Q: What does PET-OMat-S (machine-learned potential) give for Fe4Ga3 [I4/mmm] (keeping the Fe4Al3 lattice) (remark: without LO-TO splitting)?
A: The highest phonon wavenumber at q = 0 (without LO–TO splitting) is 271 cm⁻¹.

Q: What does r²SCAN give for As2In4PSb [I-4] (remark: without LO-TO splitting)?
A: The highest phonon wavenumber at q = 0 (without LO–TO splitting) is 294 cm⁻¹.

Q: What does HSE give for K2Cd2OSe2 [C2/m] (-1.5% biaxial strain in the (010) plane) (remark: without LO-TO splitting)?
A: The highest phonon wavenumber at q = 0 (without LO–TO splitting) is 596 cm⁻¹.

Experimentally, unstrained S2W (P63/mmc) has a highest zone-centre phonon of 438.3 cm⁻¹ (powder, 300 K, infrared reflectance).
Task: estimate the rVV10 result for 3R-S2W (uniaxial strain ε = -0.8% along [1-100]) (remark: without LO-TO splitting).
Answer: highest phonon wavenumber at q = 0 (without LO–TO splitting) 414 cm⁻¹

Task: estimate the PET-OMAD-S (machine-learned potential) result for B4Ti3Zn [Pmmm] (remark: without LO-TO splitting).
Answer: highest phonon wavenumber at q = 0 (without LO–TO splitting) 883 cm⁻¹

Q: What does r²SCAN give for LaHfBiO6 [P312] (remark: without LO-TO splitting)?
A: The highest phonon wavenumber at q = 0 (without LO–TO splitting) is 637 cm⁻¹.

Q: What does r²SCAN give for CdO16W4Zn3 [P2] (biaxially strained by +2% in the (100) plane) (remark: without LO-TO splitting)?
A: The highest phonon wavenumber at q = 0 (without LO–TO splitting) is 898 cm⁻¹.

Q: What does GGA-PBEsol give for SrB2PtO6 [R-3] (at 2 GPa) (remark: without LO-TO splitting)?
A: The highest phonon wavenumber at q = 0 (without LO–TO splitting) is 1275 cm⁻¹.

Task: estimate the HSE result for Ag2Ga2LaMg [P-3m1] (remark: without LO-TO splitting).
Answer: highest phonon wavenumber at q = 0 (without LO–TO splitting) 217 cm⁻¹

Q: What does PET-OMat-S (machine-learned potential) give for CdPb4S3Se2 [I4mm] (remark: without LO-TO splitting)?
A: The highest phonon wavenumber at q = 0 (without LO–TO splitting) is 200 cm⁻¹.

Task: estimate the MACE-MPA-0 (machine-learned potential) result for CaY2Cu2Au [I4mm] (remark: without LO-TO splitting).
Answer: highest phonon wavenumber at q = 0 (without LO–TO splitting) 178 cm⁻¹

Q: What does HSE give for Ge4VW [C2/m] (remark: without LO-TO splitting)?
A: The highest phonon wavenumber at q = 0 (without LO–TO splitting) is 285 cm⁻¹.

Q: What does GGA-PBEsol give for TiNbAlC [P63mc] (remark: without LO-TO splitting)?
A: The highest phonon wavenumber at q = 0 (without LO–TO splitting) is 660 cm⁻¹.

Task: estimate the HSE result for GeO5Sc2 [Cmc21] (keeping the Sc2SiO5 lattice) (remark: without LO-TO splitting).
Answer: highest phonon wavenumber at q = 0 (without LO–TO splitting) 944 cm⁻¹

Task: estimate the r²SCAN result for BaLaAgO4 [I4mm] (remark: without LO-TO splitting).
Answer: highest phonon wavenumber at q = 0 (without LO–TO splitting) 651 cm⁻¹

Task: estimate the GGA-PBEsol result for CdHg3SeTe3 [R3m] (remark: without LO-TO splitting).
Answer: highest phonon wavenumber at q = 0 (without LO–TO splitting) 168 cm⁻¹

Task: estimate the GGA-PBEsol result for LaO9Sc5 [Cm] (uniaxial strain ε = -0.8% along [010]) (remark: without LO-TO splitting).
Answer: highest phonon wavenumber at q = 0 (without LO–TO splitting) 667 cm⁻¹

Q: What does HSEsol give for Ca8GeP2Sn [I4/mmm] (at p = 3 GPa) (remark: without LO-TO splitting)?
A: The highest phonon wavenumber at q = 0 (without LO–TO splitting) is 250 cm⁻¹.

Q: What does GGA-PBEsol give for AsGa4In3P6 [R3m] (biaxially strained by -1.5% in the (0001) plane) (remark: without LO-TO splitting)?
A: The highest phonon wavenumber at q = 0 (without LO–TO splitting) is 380 cm⁻¹.

Q: What does r²SCAN give for PSbSiZn [Cc] ((001) biaxial strain, ε∥ = +1.5%, ε⊥ = 0) (remark: without LO-TO splitting)?
A: The highest phonon wavenumber at q = 0 (without LO–TO splitting) is 439 cm⁻¹.

Q: What does GGA-PBEsol give for Pt3HgO6 [Cmmm] (remark: without LO-TO splitting)?
A: The highest phonon wavenumber at q = 0 (without LO–TO splitting) is 669 cm⁻¹.

In the lab, unstrained CuI (F-43m) shows a highest zone-centre phonon of 133 cm⁻¹ (single crystal, 80 K, Raman).
Task: estimate the HSE result for CuI [F-43m] (keeping the CuAt lattice) (remark: without LO-TO splitting).
Answer: highest phonon wavenumber at q = 0 (without LO–TO splitting) 85 cm⁻¹

When Si (diamond, Fd-3m) at ambient pressure is measured, the highest zone-centre phonon is 520.2 cm⁻¹ (single crystal, 298 K, Raman scattering).
Q: What does r²SCAN give for Si-III (at p = 6 GPa) (remark: doubtful: differences from other cells or methods may come from unequal k-meshes, smearings or other settings; without LO-TO splitting)?
A: The highest phonon wavenumber at q = 0 (without LO–TO splitting) is 493 cm⁻¹.

When BeSe (F-43m) is measured, the highest zone-centre phonon is 501 cm⁻¹ (film, Raman scattering).
Q: What does SevenNet-l3i5 (machine-learned potential) give for zinc-blende BeSe (biaxially strained by +1.2% in the (111) plane) (remark: without LO-TO splitting)?
A: The highest phonon wavenumber at q = 0 (without LO–TO splitting) is 469 cm⁻¹.

Q: What does r²SCAN give for AlCo2Rh [P4/mmm] (remark: without LO-TO splitting)?
A: The highest phonon wavenumber at q = 0 (without LO–TO splitting) is 325 cm⁻¹.

Task: estimate the EAM (force field) result for Fe5W3 [P4/mmm] (remark: without LO-TO splitting).
Answer: highest phonon wavenumber at q = 0 (without LO–TO splitting) 265 cm⁻¹

Task: estimate the r²SCAN result for CMgN2 [R-3m] ([11-20]–[1-100] shear strain: +1.5%) (remark: without LO-TO splitting).
Answer: highest phonon wavenumber at q = 0 (without LO–TO splitting) 2142 cm⁻¹

Task: estimate the SevenNet-l3i5 (machine-learned potential) result for Al2AsIn2Sb3 [P-4m2] (remark: without LO-TO splitting).
Answer: highest phonon wavenumber at q = 0 (without LO–TO splitting) 287 cm⁻¹

Q: What does SevenNet-l3i5 (machine-learned potential) give for Ge9C [R3m] (remark: without LO-TO splitting)?
A: The highest phonon wavenumber at q = 0 (without LO–TO splitting) is 543 cm⁻¹.

Q: What does SevenNet-l3i5 (machine-learned potential) give for Sr3Y2Ag2O5Se2 [I4/mmm] (remark: without LO-TO splitting)?
A: The highest phonon wavenumber at q = 0 (without LO–TO splitting) is 654 cm⁻¹.

Task: estimate the GGA-PBEsol result for AlInSb2 [R3m] (uniaxial strain ε = +1.6% along [11-20]) (remark: without LO-TO splitting).
Answer: highest phonon wavenumber at q = 0 (without LO–TO splitting) 313 cm⁻¹

Task: estimate the HSE result for CGe2SiSn4 [Amm2] (uniaxial strain ε = -1.6% along [100]) (remark: without LO-TO splitting).
Answer: highest phonon wavenumber at q = 0 (without LO–TO splitting) 515 cm⁻¹